## CdSnSeTe (space group R3m, no. 160)
MACE-MPA-0 (machine-learned potential) results
elastic stiffness coefficient c44: 13.39 GPa
Poisson's ratio (Voigt–Reuss–Hill average): 0.337
speed of sound (longitudinal, polycrystalline): 3.012 km s⁻¹
v_t (polycrystal): 1.493 km s⁻¹
Θ_D (elastic): 163.6 K

## LiNbO3-type MgTiO3
MACE-MPA-0 (machine-learned potential) results
elastic stiffness coefficient c44: 63.44 GPa
Poisson's ratio (Voigt–Reuss–Hill average): 0.290
speed of sound (longitudinal, polycrystalline): 8.247 km s⁻¹
v_t (polycrystal): 4.486 km s⁻¹
Θ_D (elastic): 678.4 K
observed: MgTiO3 (R-3): Debye temperature 687 K (from elastic constants, from the density and sound velocities measured by Liebermann); MgTiO3 (ilmenite structure, R-3): longitudinal speed of sound 8.38 km/s (polycrystal), transverse speed of sound 4.49 km/s (polycrystal)

## Cd2SnGeO6 (space group R3)
MACE-MPA-0 (machine-learned potential) results
elastic stiffness coefficient c44: 24.77 GPa
Poisson's ratio (Voigt–Reuss–Hill average): 0.353
speed of sound (longitudinal, polycrystalline): 5.338 km s⁻¹
v_t (polycrystal): 2.543 km s⁻¹
Θ_D (elastic): 365.2 K

## ZrTiO4 (space group R-3m, no. 166)
MACE-MPA-0 (machine-learned potential) results
elastic stiffness coefficient c44: 166.7 GPa
Poisson's ratio (Voigt–Reuss–Hill average): 0.341
speed of sound (longitudinal, polycrystalline): 8.050 km s⁻¹
v_t (polycrystal): 3.955 km s⁻¹
Θ_D (elastic): 605.2 K

## Ta5Nb3C8 (space group R-3m)
MACE-MPA-0 (machine-learned potential) results
elastic stiffness coefficient c44: 232.0 GPa

## L12 NbZn3 (space group Pm-3m)
DFT (PBEsol) results
elastic stiffness coefficient c44: 101.0 GPa
Poisson's ratio (Voigt–Reuss–Hill average): 0.257
speed of sound (longitudinal, polycrystalline): 5.496 km s⁻¹
v_t (polycrystal): 3.143 km s⁻¹
Θ_D (elastic): 425.6 K

## Sr2PbSnO6 (space group P4/mmm, no. 123)
SevenNet-l3i5 (machine-learned potential) results
elastic stiffness coefficient c44: 29.47 GPa
Poisson's ratio (Voigt–Reuss–Hill average): 0.308
speed of sound (longitudinal, polycrystalline): 5.328 km s⁻¹
v_t (polycrystal): 2.806 km s⁻¹
Θ_D (elastic): 379.8 K

## Al6PAs2Sb3 (space group P3m1, no. 156)
PET-OMat-S (machine-learned potential) results
elastic stiffness coefficient c44: 29.05 GPa
Poisson's ratio (Voigt–Reuss–Hill average): 0.263
empirically estimated Vickers hardness: 4.872 GPa
speed of sound (longitudinal, polycrystalline): 5.185 km s⁻¹
v_t (polycrystal): 2.942 km s⁻¹
Θ_D (elastic): 327.6 K

## YbPbTe2 (space group R-3m, no. 166)
SevenNet-0 (machine-learned potential) results
elastic stiffness coefficient c44: 25.66 GPa

## rock-salt ScS (space group Fm-3m)
DFT (PBE) results
elastic stiffness coefficient c44: 34.25 GPa
Poisson's ratio (Voigt–Reuss–Hill average): 0.269
speed of sound (longitudinal, polycrystalline): 6.933 km s⁻¹
v_t (polycrystal): 3.895 km s⁻¹
Θ_D (elastic): 494.8 K

## Y2AlInN4 (space group R3m, no. 160)
MACE-MPA-0+D3(BJ) (machine-learned potential) results
elastic stiffness coefficient c44: 88.23 GPa
Poisson's ratio (Voigt–Reuss–Hill average): 0.290
speed of sound (longitudinal, polycrystalline): 6.985 km s⁻¹
v_t (polycrystal): 3.799 km s⁻¹
Θ_D (elastic): 543.8 K

## HfMoCN (space group P3m1, no. 156)
PET-OMAD-S (machine-learned potential) results
elastic stiffness coefficient c44: 130.7 GPa
Poisson's ratio (Voigt–Reuss–Hill average): 0.279
speed of sound (longitudinal, polycrystalline): 6.486 km s⁻¹
v_t (polycrystal): 3.590 km s⁻¹
Θ_D (elastic): 540.4 K

## Al4As3P (space group P-43m, no. 215)
PBE+D3(BJ) results
elastic stiffness coefficient c44: 56.44 GPa
Poisson's ratio (Voigt–Reuss–Hill average): 0.261
empirically estimated Vickers hardness: 6.530 GPa
speed of sound (longitudinal, polycrystalline): 6.269 km s⁻¹
v_t (polycrystal): 3.567 km s⁻¹
Θ_D (elastic): 420.0 K

## In2GaAs2Sb (space group P-3m1, no. 164)
MACE-MPA-0 (machine-learned potential) results
elastic stiffness coefficient c44: 33.32 GPa
Poisson's ratio (Voigt–Reuss–Hill average): 0.337
speed of sound (longitudinal, polycrystalline): 3.554 km s⁻¹
v_t (polycrystal): 1.763 km s⁻¹
Θ_D (elastic): 205.1 K

## Mn (space group Fm-3m, no. 225)
DFT (PBEsol) results
elastic stiffness coefficient c44: 195.8 GPa
Poisson's ratio (Voigt–Reuss–Hill average): 0.298
speed of sound (longitudinal, polycrystalline): 7.578 km s⁻¹
v_t (polycrystal): 4.066 km s⁻¹
Θ_D (elastic): 620.4 K
observed: Mn (A12, I-43m): Poisson's ratio 0.236; Mn (I-43m): longitudinal speed of sound 5.56 km/s (298 K), Debye temperature 400 K (moderate-temperature value); Mn (complex cubic, I-43m): transverse speed of sound 3332 m/s (polycrystal)

## CsCl-type MgAg
PW91 results
elastic stiffness coefficient c44: 48.17 GPa
observed: C44 51.7 GPa (beta', single crystal, 77 K)